Ga₃Ru₄Zr (P4/mmm) by HSE06 hybrid DFT => calculated energy gap 0.00 eV
zinc blende mercury(II) sulfide, +1% biaxial strain in the (001) plane by r2SCAN meta-GGA (remark: without LO-TO splitting) => top zone-centre optical mode 159 cm-1; vs experiment: HgS (F-43m): highest zone-centre phonon 177 cm⁻¹ (film, optical spectra)
Ga₃InN₆Sc₂ (Pm) by HSE06 hybrid DFT => cell volume per atom 10.5 Å³ per atom
HgNa₂S₄Si (I-42m), on the lattice of Na2HgSiSe4 by DFT (PBEsol) => softest optical mode frequency at q = 0 (negative if unstable) 48.60 cm-1
AsBaGaRh₂ (I4mm) by HISS+SOC => mean density of states in a window of roughly ±0.4 eV centred on EF 0.202 states/eV per atom
NbS₄Te₂W₂ (Cm), at 3 GPa by r2SCAN+D3(BJ) => cell volume per atom 19.7 Å³ per atom
LaSbSn₂ (P4/mmm) by rev-vdW-DF2 => cell volume per atom 27.6 Å³ per atom
Ga₂GdIr₂ (I4/mmm) by HSE06 hybrid DFT => softest optical mode frequency at q = 0 (negative if unstable) 79.86 cm-1